Formula	Space group	Functional	Remark	Formation energy [eV atom⁻¹]	measured
CrRb3Br6	I4/mmm	PBEsol	-	-1.41	-
PdNiSi2	Pmn21	LDA	-	-0.57	-
HfSrSb2S2	P4mm	PET-MAD-S 1.6 (machine-learned potential)	-	-1.18	-
zinc-blende BeO	-	WC	-	-2.81	BeO (P63mc): formation enthalpy -609.4 kJ/mol (298 K, Kubaschewski thermochemical tables)
Pd5CoFe4	P4/mmm	PET-OMat-S (machine-learned potential)	-	-0.04	-
Hf2SrCaO6	P4/mmm	r²SCAN	-	-3.65	-
InAgCl4	R-3m	PBE+D3(BJ)	-	-0.79	-
K4ZnBi2	C2221	PBE	doubtful: it includes the strain energy of another functional's geometry	-0.37	-
Ti2GaCuSe6	P4/mmm	MACE-MPA-0 (machine-learned potential)	-	-0.26	-
Al2Ga3InN6	P3m1	PET-MAD-S 1.6 (machine-learned potential)	-	-0.85	-
Ga2Zn3Pt3	Pmm2	SevenNet-l3i5 (machine-learned potential)	-	-0.45	-
Pt3Ti3GeSi2	P-6	PBEsol	-	-0.97	-